Calculated properties

* Nb2 Pd1 Te6, two-dimensional (2D) nanosheet, -1.5% in-plane biaxial strain: PBEsol density of states within about 0.2 eV of the Fermi level 0.368 states/eV per atom, energy relative to the unstrained cell 4.402 meV/atom, mean in-plane stress, positive in tension -1.071 N/m
* Nb2CTi (R-3m): SevenNet-0 (machine-learned potential) energy of formation -0.4 eV/atom
* Ni1 Sc6 Te2 (P-62m, #189): PBEsol volume 21 Å³/atom
* wurtzite ZnO (P63mc): GW (G0W0@PBE) calculated smallest direct gap 1.739 eV; vs measured: band gap = 3.37 eV (wurtzite)
* Ni1 Pt1 Si2 (Pmn21, #31): SCAN density of states within about 0.2 eV of the Fermi level 0.256 states/eV per atom
* ordered Hf0.5Zr0.5W0.5Mo1.5 (R3m, #160): PBE (remark: doubtful: it includes the strain energy of another functional's geometry) energy of formation -0.1 eV/atom
* thortveitite-type indium disilicate: HSEsol calculated band gap 4.4 eV
* Ca1 Mg4 Sc1 (P-6m2, #187): PBEsol density 2.010 g/cm³, mean distance to the nearest neighbour 3.102 Å, lattice constant a 6.003 Å, lattice constant c 9.646 Å, mean distance from the Sc site to its 16 nearest neighbours 3.526 Å
* ScTaNO (P-6m2), on the lattice of ScTaCO: TPSS density of states within about 0.2 eV of the Fermi level 0.653 states/eV per atom
* L10 VIr (P4/mmm, #123), biaxial ε_∥ = +1.5%, (001) plane: PBEsol lowest optical phonon at the zone centre (negative if imaginary) 167.3 cm⁻¹
* Cl4 F2 Li3 Sc1 (I4/mmm, #139): PET-MAD-S 1.6 (machine-learned potential) energy of formation -2.6 eV/atom
* Cs2 F6 Pd1 (Fm-3m, #225), +2% axial strain along [111] at fixed cross-section: SCAN (remark: doubtful) hole mass (harmonic mean over directions) 5.602 m_e
* Si1 Ti1 Y1 (P4/nmm, #129): PBEsol net moment 0.0 μB/atom
* ordered SnW0.5Mo0.5S4 (Pmm2, #25), under uniaxial strain of -1.5% in the [100] direction: PBE+D3(BJ) volume 19 Å³/atom
* Co3 Ni2 Si10 (R-3m, #166), -3% axial strain along [1-100] at fixed cross-section: PBEsol density of states within about 0.4 eV of the Fermi level 0.220 states/eV per atom, energy relative to the unstrained cell 11.34 meV/atom, uniaxial stress, positive in tension -9.997 GPa
* In4GaAlP6 (P3m1): PET-MAD-S 1.6 (machine-learned potential) volume 24 Å³/atom
* B1 Si2 Ti6 (P-62m, #189), biaxial ε_∥ = +2%, (0001) plane: PET-OMAD-S (machine-learned potential) volume 15 Å³/atom; vs measured: unstrained B1 Si2 Ti6 (P-62m): volume = 14.86 Å³/atom (diffraction)
* ordered Mg0.25Cd0.5Zn0.25O (Pm, #6): PBEsol bulk modulus 109 GPa
* B1 beryllium telluride: PBE+D3(BJ) volume 18 Å³/atom
* Bi1 Nb1 O6 Pb2 (P4/mmm, #123): SevenNet-l3i5 (machine-learned potential) volume 16 Å³/atom
* ordered Rb0.5Na0.5HO (Pm, #6), biaxial ε_∥ = +2%, (001) plane: PBE (remark: without LO-TO splitting) top optical phonon 3732 cm-1
* aluminum monoselenide (I4/mcm, #140): PET-OMAD-S (machine-learned potential) lowest optical phonon at the zone centre (negative if imaginary) -135.1 cm⁻¹
* Mo2 O11 Ta2 (R-3m, #166), under uniaxial strain of +1.5% in the [11-20] direction: LDA (remark: doubtful) hole mass (harmonic mean over directions) 2.176 m_e
* Br2 I2 Pb1 Sn1 (Pm, #6), biaxial ε_∥ = +0.8%, (001) plane: rev-vdW-DF2 energy relative to the unstrained cell 0.392 meV/atom, mean in-plane stress, positive in tension 0.222 GPa